With DFT (PBEsol), we obtain for InGaAlN3 in Cc, no. 9 (+1.6% uniaxial strain along [010], other dimensions held) a calculated E_g^dir of 1.404 eV. With HSEsol, we obtain for a sheet of WS2 a calculated E_g^dir of 2.279 eV. Calculations on VWSe5 in Pmn2_1, no. 31 (at 2.5 GPa) with DFT (PBE) yield a calculated VBM–CBM gap of 0.00 eV. With DFT-LDA, we obtain for lithium zinc antimonide (LiZnSb) in P6_3mc, no. 186 (+2.4% uniaxial strain along [010]) (remark: doubtful: the gap is so narrow that the bands may be inverted) a hole effective mass m_h* harmonically averaged over directions of 0.150 m_e. Calculations on a free-standing 2D crystal of tungsten(IV) telluride (WTe2) (+0.8% uniaxial strain in its plane, at right angles to a shortest lattice vector) with RPBE yield an ionisation energy of 4.57 eV. With DFT (PBE), we obtain for LiAgF2 in R-3m, no. 166 a structural energy difference relative to the I-42d form of -34.01 meV/atom. Calculations on TiVO4 in Pmn2_1, no. 31 with DFT (PBE) yield a lattice parameter along the a axis of 2.912 Å, a b lattice parameter of 9.289 Å, a cell length c of 4.633 Å, a D_calc of 4.313 g/cm3 and an average nearest-neighbour interatomic distance of 1.916 Å. Calculations on AuSbTe2 in P3m1 with DFT (PBE) yield a volume of 37.1 Å³ per atom. Calculations on KHgCl3 in Pm-3m, no. 221 with DFT (PBEsol) (remark: without LO-TO splitting) yield a top zone-centre optical mode of 240 cm^-1. Calculations on TlGaTeSe in Ama2, no. 40 with r2SCAN meta-GGA yield an electron band mass of 0.50 m_e. With DFT (PBEsol), we obtain for TiMoSSe3 in P3m1, no. 156 (remark: doubtful: it includes the strain energy of another functional's geometry) a formation energy from the elements of -0.90 eV per atom. With DFT-LDA, we obtain for Zn3Bi2 in Pn-3m, no. 224 a formation energy from the elements of 0.32 eV per atom. With DFT (PBE), we obtain for a free-standing 2D crystal of platinum ditelluride (PtTe2) an average in-plane Young's modulus Y_2D of 65.04 N/m. With MACE-MPA-0 (machine-learned potential), we obtain for Pt2GeSi in Pmc2_1, no. 26 (+2% biaxial strain in the (001) plane, other dimensions held) an energy relative to the unstrained structure of 12.71 meV/atom and an avg. in-plane stress (+ = tension) of 5.899 GPa. With DFT (PBE), we obtain for NaCl-type silver monofluoride (+1% biaxial strain in the (110) plane) an average Fermi velocity of 2.160 10⁵ m/s. Calculations on MnRuCo2Pt2Ni2 in P4/mmm, no. 123 (-1.2% biaxial strain in the (001) plane) with r2SCAN meta-GGA yield a magnetic moment of 1.33 μ_B/atom. With r2SCAN meta-GGA, we obtain for NbWCN in P3m1, no. 156 a volume of 10.8 Å³ per atom. Calculations on Ta2W4CN5 in P3m1 with DFT (PBEsol) yield a N(E) within ~0.4 eV of E_F of 0.356 states/eV per atom. Calculations on RbDyCoO3 in C2/m, no. 12 with PBE+U yield a formation energy from the elements of -2.38 eV per atom. With PET-OMAD-S (machine-learned potential), we obtain for Li3PS2Se2 in P-42_1m, no. 113 (Cmm2 order with 29% unlike pairs) (remark: doubtful: the cells may differ in a second way, such as a distortion that only some of them made, so their differences needn't come from the stated change) a volume of 20.6 Å³ per atom. Calculations on IrCo3Si8 in R-3m (at 7.5 GPa) with DFT (PBE) yield a volume of 13.0 Å³ per atom. With DFT (PBE), we obtain for Pb2SnTiO6 in I4mm (remark: without LO-TO splitting) a top zone-centre optical mode of 789 cm^-1. With DFT-LDA, we obtain for Au2CoIn in P3m1, no. 156 a magnetic moment of 0.35 μ_B/atom. Calculations on SnGeO4 in Cmmm with HSE06@PBE yield a calculated VBM–CBM gap of 2.43 eV. Calculations on CaCdC2O6 in R-3, no. 148 with r2SCAN meta-GGA yield a volume of 11.9 Å³ per atom. When ZnS (F-43m) is measured, the volume is 19.84 Å³/atom (diffraction). With RPBE+D4+SOC, we obtain for zinc-blende ZnS a volume of 19.3 Å³ per atom. Calculations on alpha-elemental chromium (at 6 GPa) with DFT-LDA yield a N(E) within ~0.2 eV of E_F of 0.678 states/eV per atom, an average Fermi velocity of 5.701 10⁵ m/s, a ħω_p (directional average) of 7.881 eV and a mean ρ_0 × λ over crystal directions of 5.239 10⁻¹⁶ Ω m². Calculations on VNbO4 in Cmmm, no. 65 (+0.5% biaxial strain in the (001) plane) with DFT (PBE) yield a volume of 11.2 Å³ per atom. With DFT (PBEsol), we obtain for Cu2InAlO4 in C2/m, no. 12 (-0.5% biaxial strain in the (010) plane) an electron band mass of 0.52 m_e. With SevenNet-0 (machine-learned potential), we obtain for In5AlSb6 in Cm a lowest q = 0 optical phonon frequency ν_opt (minus sign if imaginary) of 36.41 cm^-1. With PET-OMat-S (machine-learned potential), we obtain for Sc2InAl3N6 in Cm a volume of 10.3 Å³ per atom. Calculations on a sheet of ScSbSeTe2 with DFT (PBE) (remark: doubtful) yield an ionisation energy of 5.79 eV.